Crystal & Symmetry & System & expt. & Theory & Atomic volume [Å^3/atom] \\
\hline
Rh & P6$_{3}$/mmc & biaxially strained by +1% in the (0001) plane & unstrained Rh (Fm-3m): volume = 13.75 Å³/atom (diffraction) & GFN1-xTB (tight binding) & 14.5 \\
MgAg$_{2}$SiS$_{4}$ & I$\bar{4}$2m & external pressure of 1 GPa & - & hybrid DFT (HSE06) & 21.4 \\